DFT results

LDA gives ZnHfN2 in I4_1/amd a speed of sound (longitudinal, polycrystalline) of 6.048 km/s, a S-wave velocity of the polycrystalline material of 3.315 km/s and a Debye characteristic temperature from elastic data of 498.4 K. PET-MAD-S 1.6 (machine-learned potential) gives Rb2SnZn2Te4 in C2/m an average volume per atom of 34 A^3/atom. Experimentally, Ca2V2O7 (P-1) has a formation enthalpy of -3083 kJ/mol (298 K, Kubaschewski's thermochemical tables). LDA predicts that Ca2V2O7 in C2/m (remark: doubtful: it includes the strain energy of another functional's geometry) has a heat of formation of -3.1 eV/atom. r2SCAN+rVV10 gives AlBN2 in Pc (+1.5% [001] uniaxial strain, lateral dimensions fixed) a computed smallest direct gap of 3.624 eV. LDA gives TiMo3 in P4/mmm a heat of formation of -0.1 eV/atom. PBEsol predicts that CdSnSSe in R-3m has a heat of formation of -0.5 eV/atom. PBEsol predicts that Pb3Zn3SeTe5 in P3m1 (at 1.5 gigapascals) has an average volume per atom of 32 A^3/atom. r²SCAN predicts that SrCd2O3 in Cmmm (remark: doubtful: two programs disagree under PBEsol; without LO-TO splitting) has a highest phonon wavenumber at q = 0 (without LO–TO splitting) of 569 1/cm.